First-principles data

Within WC, Al3 N1 P2 [P3m1, no. 156] is found to have an elastic stiffness c44 of 42.08 GPa, a VRH Poisson's ratio of 0.301, a Vickers hardness HV from an empirical formula of 7.146 GPa, a speed of sound (longitudinal, polycrystalline) of 8.034 km s⁻¹, a transverse sound velocity vt of the polycrystalline aggregate of 4.290 km s⁻¹ and a Debye temperature ΘD from the average sound velocity of 556.1 K.
Within PET-OMat-S (machine-learned potential), LaAuZnSb2 [P3m1] is found to have an elastic stiffness c44 of 20.31 GPa, a VRH Poisson's ratio of 0.295, a speed of sound (longitudinal, polycrystalline) of 3.301 km s⁻¹, a transverse sound velocity vt of the polycrystalline aggregate of 1.781 km s⁻¹ and a Debye temperature ΘD from the average sound velocity of 193.8 K.
Bi2 Sb2 Te3 [R-3m, no. 166] was studied in r2SCAN+rVV10, where its elastic stiffness c44 equals 27.29 GPa, its VRH Poisson's ratio equals 0.264, its speed of sound (longitudinal, polycrystalline) equals 2.896 km s⁻¹, its transverse sound velocity vt of the polycrystalline aggregate equals 1.641 km s⁻¹ and its Debye temperature ΘD from the average sound velocity equals 168.8 K.
Within GFN1-xTB (tight binding), lonsdaleite Si is found to have an elastic stiffness c44 of 34.63 GPa, a VRH Poisson's ratio of 0.272, a Vickers hardness HV from an empirical formula of 6.741 GPa, a speed of sound (longitudinal, polycrystalline) of 8.201 km s⁻¹, a transverse sound velocity vt of the polycrystalline aggregate of 4.592 km s⁻¹ and a Debye temperature ΘD from the average sound velocity of 542.8 K. Experiment gives Si (Fd-3m) a Poisson's ratio of 0.23 (substrate, approximate) and a transverse speed of sound of 5.35 km/s (298 K, isotropic average from elastic moduli). Experiment gives Si (cubic, Fd-3m) a longitudinal speed of sound of 9 km/s. Experiment gives Si (diamond, Fd-3m) a Knoop hardness of 1150 kgf/mm² (300 K) and a Debye temperature of 640 K (300 K).
Ga3 Pd1 Sr2 [P-6m2, no. 187] was studied in PET-MAD-S 1.6 (machine-learned potential), where its elastic stiffness c44 equals 25.80 GPa, its VRH Poisson's ratio equals 0.265, its speed of sound (longitudinal, polycrystalline) equals 4.091 km s⁻¹, its transverse sound velocity vt of the polycrystalline aggregate equals 2.313 km s⁻¹ and its Debye temperature ΘD from the average sound velocity equals 261.6 K.
Within MACE-MPA-0 (machine-learned potential), Bi1 Cs1 H1 In1 [P3m1, no. 156] is found to have an elastic stiffness c44 of 13.52 GPa, a VRH Poisson's ratio of 0.287, a speed of sound (longitudinal, polycrystalline) of 2.534 km s⁻¹, a transverse sound velocity vt of the polycrystalline aggregate of 1.386 km s⁻¹ and a Debye temperature ΘD from the average sound velocity of 142.1 K.
Ti3GaC2 [P63/mmc] was studied in PET-OMAD-S (machine-learned potential), where its elastic stiffness c44 equals 117.7 GPa, its VRH Poisson's ratio equals 0.207, its speed of sound (longitudinal, polycrystalline) equals 7.593 km s⁻¹, its transverse sound velocity vt of the polycrystalline aggregate equals 4.617 km s⁻¹ and its Debye temperature ΘD from the average sound velocity equals 659.3 K.
Within PET-OMat-S (machine-learned potential), Ge1 Ir1 Ti1 [P-6m2, no. 187] is found to have an elastic stiffness c44 of 48.46 GPa, a VRH Poisson's ratio of 0.339, a speed of sound (longitudinal, polycrystalline) of 4.893 km s⁻¹, a transverse sound velocity vt of the polycrystalline aggregate of 2.417 km s⁻¹ and a Debye temperature ΘD from the average sound velocity of 325.5 K. Measurements on Ge1 Ir1 Ti1 (Pnma) find a Debye temperature of 399 K (polycrystal, calorimetric, T^3 term of low-temperature specific heat).
Within MACE-MPA-0 (machine-learned potential), HfAlS2 [R-3m] (on the lattice of HfInS2) (remark: doubtful: a control may not isolate what it is meant to, or may not be quite as described) is found to have an elastic stiffness c44 of 1.81 GPa.
Au1 C1 Co1 La2 [P4/mmm, no. 123] was studied in r2SCAN meta-GGA, where its elastic stiffness c44 equals 22.54 GPa, its VRH Poisson's ratio equals 0.322, its speed of sound (longitudinal, polycrystalline) equals 4.229 km s⁻¹, its transverse sound velocity vt of the polycrystalline aggregate equals 2.167 km s⁻¹ and its Debye temperature ΘD from the average sound velocity equals 262.1 K.
At1 In1 [Fm-3m, no. 225] was studied in DFT-LDA, where its elastic stiffness c44 equals 3.48 GPa, its VRH Poisson's ratio equals 0.311, its speed of sound (longitudinal, polycrystalline) equals 2.209 km s⁻¹, its transverse sound velocity vt of the polycrystalline aggregate equals 1.156 km s⁻¹ and its Debye temperature ΘD from the average sound velocity equals 112.9 K.
Within SevenNet-0 (machine-learned potential), Rb1 Sc1 Te2 [P63/mmc, no. 194] is found to have an elastic stiffness c44 of 11.48 GPa, a VRH Poisson's ratio of 0.299, a speed of sound (longitudinal, polycrystalline) of 2.995 km s⁻¹, a transverse sound velocity vt of the polycrystalline aggregate of 1.604 km s⁻¹ and a Debye temperature ΘD from the average sound velocity of 162.9 K.
Ca2 Ir4 Si3 Zn1 [P-4m2, no. 115] (cell parameters taken from Ca2Ir4ZnGe3) was studied in PET-OMAD-S (machine-learned potential), where its elastic stiffness c44 equals 42.60 GPa, its VRH Poisson's ratio equals 0.330, its speed of sound (longitudinal, polycrystalline) equals 4.394 km s⁻¹, its transverse sound velocity vt of the polycrystalline aggregate equals 2.213 km s⁻¹ and its Debye temperature ΘD from the average sound velocity equals 284.1 K.
Ag2 Fe6 Pd1 Pt1 [P4mm, no. 99] was studied in MACE-MPA-0 (machine-learned potential), where its elastic stiffness c44 equals 82.62 GPa, its VRH Poisson's ratio equals 0.322, its speed of sound (longitudinal, polycrystalline) equals 4.640 km s⁻¹, its transverse sound velocity vt of the polycrystalline aggregate equals 2.377 km s⁻¹ and its Debye temperature ΘD from the average sound velocity equals 328.4 K.
Within MACE-MPA-0 (machine-learned potential), Ga1 In6 Sr2 [P-3m1, no. 164] (cell parameters taken from Sr2In6Sn) is found to have an elastic stiffness c44 of 8.98 GPa, a VRH Poisson's ratio of 0.327, a speed of sound (longitudinal, polycrystalline) of 2.444 km s⁻¹, a transverse sound velocity vt of the polycrystalline aggregate of 1.240 km s⁻¹ and a Debye temperature ΘD from the average sound velocity of 133.3 K.
TaMoSi3C5 [P3m1] was studied in PET-OMat-S (machine-learned potential), where its elastic stiffness c44 equals 29.48 GPa, its VRH Poisson's ratio equals 0.342, its speed of sound (longitudinal, polycrystalline) equals 6.969 km s⁻¹, its transverse sound velocity vt of the polycrystalline aggregate equals 3.412 km s⁻¹ and its Debye temperature ΘD from the average sound velocity equals 502.4 K.